SmHgIn6 in P4/mmm, no. 123
functional: r2SCAN
mean atomic volume: 26 Å3/atom

RbCoPd4 in Cmmm, no. 65
functional: r2SCAN
mean atomic volume: 19 Å3/atom

K2LiBN2 in I4/mmm, no. 139
functional: r2SCAN
mean atomic volume: 18 Å3/atom

Mn2RuSi in F-43m, no. 216
functional: r2SCAN
mean atomic volume: 13 Å3/atom

Cs2AgPdCl5 in P4/mmm, no. 123
functional: r²SCAN+rVV10
mean atomic volume: 29 Å3/atom

NaVH4 in P21/m
functional: r2SCAN
mean atomic volume: 8 Å3/atom

Rb2Au3As2 in P-3m1
functional: r²SCAN+rVV10
mean atomic volume: 32 Å3/atom

Mg2FeGa3S8 in Imm2, no. 44
functional: r2SCAN
mean atomic volume: 19 Å3/atom

B20 FeGe in P213
functional: r2SCAN
mean atomic volume: 13 Å3/atom
experiment: volume = 12.89 Å³/atom (diffraction)

Cs2PoO3 in P6_3, no. 173
functional: r2SCAN
mean atomic volume: 27 Å3/atom

Na2LiYF6 in P2_1/c, no. 14
functional: r2SCAN
mean atomic volume: 13 Å3/atom

FeSO4 in Pnma
functional: r²SCAN+U
mean atomic volume: 12 Å3/atom
experiment: volume = 11.81 Å³/atom (293 K, diffraction)

Ca2AlOsO6 in P21/c
functional: r2SCAN
mean atomic volume: 11 Å3/atom

Ni3Fe2Te2O12 in R3, no. 146
functional: r2SCAN
mean atomic volume: 10 Å3/atom

Zn3Al2S6 in R3, no. 146
functional: r²SCANh
mean atomic volume: 21 Å3/atom

Tl2CdTiTe4 in I-42m, no. 121
functional: r²SCAN+rVV10
mean atomic volume: 32 Å3/atom

Mn3CP in I4/mcm
functional: r2SCAN
mean atomic volume: 11 Å3/atom

CoN in F-43m, no. 216
functional: r2SCAN
mean atomic volume: 10 Å3/atom

Hf4Rh3B3 in Pm-3m
functional: r2SCAN
mean atomic volume: 15 Å3/atom

NH2Se3Br2 in P-1, no. 2
functional: r²SCAN+D4
mean atomic volume: 23 Å3/atom

Hf3B4Bi3 in P-3m1, no. 164
functional: r²SCAN+rVV10
mean atomic volume: 18 Å3/atom

ReMn2 in Fd-3m
functional: PBE
mean atomic volume: 12 Å3/atom

LiHf3H8 in Pm-3m
functional: r2SCAN
mean atomic volume: 8 Å3/atom

K5LiO2I2 in Pbam, no. 55
functional: PBE
mean atomic volume: 28 Å3/atom

EuIn2As2 in P6_3/mmc, no. 194
functional: r²SCAN+rVV10
mean atomic volume: 27 Å3/atom
experiment: volume = 27.42 Å³/atom (90 K, diffraction)

P2SeS2 in Cm, no. 8
functional: r²SCAN+rVV10
mean atomic volume: 26 Å3/atom

TlSbSe2 in P2_1/m, no. 11
functional: r2SCAN
mean atomic volume: 29 Å3/atom
experiment: TlSbSe2 (Cmmm): volume = 28.21 Å³/atom (diffraction)

VMoMn in I4mm, no. 107
functional: r2SCAN
mean atomic volume: 14 Å3/atom

CsSrTeCl in P4/mmm, no. 123
functional: r²SCAN+rVV10
mean atomic volume: 39 Å3/atom

LiTaW3B5 in P-1
functional: PBE
mean atomic volume: 10 Å3/atom

K3LiPd2O6 in C2/m, no. 12, no spin
functional: PBE
mean atomic volume: 13 Å3/atom

AgAl3Te5 in P-4, no. 81
functional: r²SCAN+rVV10
mean atomic volume: 31 Å3/atom